According to PET-OMAD-S (machine-learned potential), cubic SrTiO3 (space group Pm-3m) (+2% uniaxial strain along [001]) has a softest optical mode frequency at q = 0 (negative if unstable) of -172.3 1/cm. According to GGA-PBE, BaFe2P2I2 (space group No. 71) (spin-unpolarized) (remark: doubtful: it includes the strain energy of another functional's geometry) has an energy relative to the ferromagnetically initialized state of 193.7 meV per Fe atom. According to AM05, BaHgO2 (space group R-3m) has a calculated min. direct gap of 2.834 eV. According to HSE06@PBE, orthorhombic tridymite (silicon dioxide) (space group No. 20) has a calculated energy band gap of 7.4 eV. In experiments on SiO2 (amorphous, fused silica), the band gap is 9.0 eV (298 K). At the GGA-PBEsol level, ordered Mg0.5Zn0.5O (space group No. 8) (biaxially strained by -0.5% in the (010) plane) shows an average volume per atom of 12 Å3/atom. According to DFT-LDA, spinel zinc thioaluminate has a harmonic mean of the directional hole effective masses of 0.598 m₀. At the GGA-PBEsol level, Hf2ZrSiO8 (space group No. 65) (at the lattice parameters of Hf2ZrTiO8) shows a calculated min. direct gap of 2.500 eV. According to HSE06@PBE, InGa2Al2As5 (space group No. 8) (biaxially strained by +2% in the (001) plane) has a calculated energy band gap of 1.2 eV. At the LAK level, Hf3VCN3 (space group No. 38) (shear strain of +4.5% between the [010] and [001] directions) shows a total magnetic moment per atom of 0.3 Bohr magnetons per atom. According to GGA-PBEsol, Li2NiIn (space group No. 216) (biaxially strained by -2.4% in the (111) plane) has a cell parameter a of 6.051 Å, a theoretical density of 5.622 g/cm³, an average distance from each atom to its closest neighbor of 2.592 Å, a minimum first-shell distance around Ni of 2.587 Å, a maximum first-shell Ni–neighbour separation r_max of 2.719 Å and a relative change in the (111) interplanar spacing of 1.395 %. According to SCAN, TaNbTiN3 (space group No. 38) (at the lattice parameters of TaNbVN3) has a calculated energy band gap of 0.0 eV. At the SevenNet-l3i5 (machine-learned potential) level, otavite (cadmium carbonate) (space group No. 167) shows an average volume per atom of 12 Å3/atom. When it is measured, the volume is 11.39 Å³/atom (diffraction). At the GGA-PBEsol level, ZrNbN2 (space group No. 123) (-3.6% (110) biaxial strain, out-of-plane dimension fixed) shows a mean density of states in a window of roughly ±0.2 eV centred on EF of 0.397 states/eV per atom and a mean Fermi speed of 8.852 10⁵ m/s. According to PET-MAD-S 1.6 (machine-learned potential), ordered Ge1.5Si1.5P4 (space group No. 5) has a softest optical mode frequency at q = 0 (negative if unstable) of 92.42 1/cm. According to PBEsol+D3(BJ), ordered In1.5Ga0.5O3 (space group No. 155) (R32-type order, 38% pairs of dissimilar atoms) (remark: doubtful: it includes the strain energy of another functional's geometry) has an E_f of -1.7 eV/atom. At the GGA-PBE level, cubic SrVO3 (space group No. 221) (FM) shows an E_f of -2.7 eV/atom.